Calculated properties

PBEsol predicts that ordered Zr0.5Ti0.5O2 [P2_1, #4] has a minimum atomic pair distance r_min of 1.867 Å.
r2SCAN+D3(BJ) gives Bi2Sb2Se3Te2S [Pm] (remark: doubtful: it includes the strain energy of another functional's geometry) a formation energy referenced to the Pm phases of Bi2Sb2Se3Te3 and Bi2Sb2Se3S3 of -14.28 meV per atom.
PBEsol predicts that a neutral Hg-on-Cd antisite (site 2 of 2) in Cd2HgZnS4 [P3m1] (32-atom cell, from the pure elements) has an E_f of 0.91 eV.
PBE+D3(BJ) predicts that a free-standing 2D crystal of Ta2PdS3Se3 [Cm, #8] (1 monolayer) has a cleavage energy of 0.52 J/m².
PBE gives Ga4Al4CaBa [Cmmm, #65] a cell volume per atom of 21.9 Å³ per atom.
PBE gives a (001)-oriented film of MoFeSi2 (thickness ≈ 9 Å, indices referred to the ordered cell, Cr substituted for the outermost Mo) a net magnetization of 0.61 μB per atom.
LDA+U predicts that MoO2 [Fd-3m, #227] has a mean density of states in a window of roughly ±0.4 eV centred on E_F of 0.665 states/eV per atom.
r2SCAN+rVV10 gives a free-standing 2D crystal of MoWS2Se2 (remark: doubtful) an EA of 4.47 eV.
PBE gives the (010) surface of Zr3WRu2Si3 [Amm2] (17.8 Å film) an E_surf of 2.47 J/m².
SevenNet-l3i5 (machine-learned potential) predicts that Zr4Ca4S11O [P1, #1] has a ΔH_f of -1.83 eV per atom.
r2SCAN predicts that NiPdSi2 (010) [Pmmn, #59] (4.9-Å-thick slab) has an E_surf of 1.37 J/m².
PBE gives IrCo [P4/mmm, #123] a (ρλ)_avg over directions of 4.390 10⁻¹⁶ Ω m², an in-plane ρ_0 × λ (⊥ c) of 4.214 10⁻¹⁶ Ω m² and a product of resistivity and electron mean free path along the c direction of 4.788 10⁻¹⁶ Ω m².
HSE06@PBE gives hexagonal CdTe (10-10) (15.9-Å-thick slab) a theoretical band gap of 1.85 eV. Experimentally, CdTe (P63mc) has a band gap of 1.47 eV (film, UV-Vis absorption).
PBE+D3(BJ) gives a free-standing 2D crystal of ScYCl6 [R3, #146] (1 monolayer) a cleavage energy of 0.17 J/m².
PBE predicts that NiMg3C4 (010) [Immm, #71] (4.3-Å-thick slab) has an ionization energy of 4.07 eV.
MACE-MPA-0 (machine-learned potential) predicts that Al3Ba3SiGe2 [R32, #155] has a cell volume per atom of 28.1 Å³ per atom.
PBE+D3(BJ) gives a selenium-on-iodine substitution (site 1 of 2) in 4H-CdI2 (substitution level 1/16) a unit cell dimension a of 4.207 Å, a c of 13.60 Å, an average distance from the dopant site to its 3 nearest neighbors of 2.716 Å and a relative change in volume per atom of -1.958 %.
r2SCAN+rVV10 predicts that a neutral germanium vacancy (next to 3 Co and 6 Ti) in Co3Ti3Ge2Si [P3, #143] (27 atoms per supercell) has a mean density of states in a window of roughly ±0.4 eV centred on E_F of 0.607 states/eV per atom.
SevenNet-l3i5 (machine-learned potential) gives La2OS2 [Pnma, #62] a cell volume per atom of 23.3 Å³ per atom.
r2SCAN gives ordered Sn0.5Ge0.25Si0.25 (11-20) [R3m, #160] (H-terminated 4.2 Å slab) (remark: doubtful: it includes the strain energy of another functional's geometry) a surface energy γ relative to the bulk crystal and gas-phase H2 of 0.191 J/m².
PBE predicts that Si2GeSn [P3m1] (remark: doubtful: the average over energy may be far from the value at the Fermi level itself, and can even change the other way) has a mean density of states in a window of roughly ±0.4 eV centred on E_F of 0.135 states/eV per atom.
PBE predicts that a neutral Pt vacancy (site 3 of 4) in Pt4SiGe3 [Pm] (32-atom cell, from the pure elements) (remark: doubtful: it includes the strain energy of another functional's geometry) has an E_f of 1.07 eV.
HSE06@PBE predicts that SiO2 (010) [Cc, #9] (8.7-Å-thick slab) has an ionization energy of 7.92 eV. When SiO2 (amorphous) is measured, the ionisation energy is 9.4 eV.
PBE predicts that AlInSc2N4 (010) [C2/m, #12] (4.8-Å-thick slab) has an ionization energy of 3.83 eV.
HSE06@PBE gives ordered CdS0.5Se0.5 [P3m1, #156] a theoretical band gap of 1.62 eV.
MEAM (force field) predicts that Ni2FeMn [P4mm, #99] has a shear modulus (VRH average) of 59.62 GPa, a Young's modulus (Voigt–Reuss–Hill average) of 159.7 GPa, a second-order elastic constant C11 of 282.4 GPa, a second-order elastic constant C12 of 81.26 GPa, a second-order elastic constant C13 of 136.8 GPa and a second-order elastic constant C33 of 220.0 GPa.
SevenNet-l3i5 (machine-learned potential) predicts that In3PSb2 [P3m1, #156] has a second-order elastic constant C44 of 14.27 GPa, a polycrystalline Poisson's ratio ν (Hill average) of 0.329 and an empirically estimated Vickers hardness of 2.438 GPa.
r2SCAN predicts that neutral tantalum on the niobium site in ordered Ta0.75Nb0.25C [P-6m2, #187] (32-atom supercell, elemental reference states) has an E_f of 0.00 eV.
r2SCAN predicts that the (001) surface of FeB [Pnma] (9.9 Å film) (remark: doubtful) has a workfunction of 4.58 eV. Experimentally, FeB (Pnma) has a work function of 3.6 eV.
MS2 gives the (010) surface of In2GaAlAs4 [Cm] (8.4 Å film) (remark: doubtful: it includes the strain energy of another functional's geometry) an E_surf of 0.63 J/m².
HSE06@PBE predicts that a (010)-oriented film of ordered Hf0.5Zr0.5O2 (thickness ≈ 10 Å, indices referred to the ordered cell, Se substituted for the outermost O) has an EA of 3.88 eV.
LDA predicts that a free-standing 2D crystal of ordered WSe1.5S0.5 [Cm, #8] (1 monolayer) has a theoretical band gap of 1.60 eV.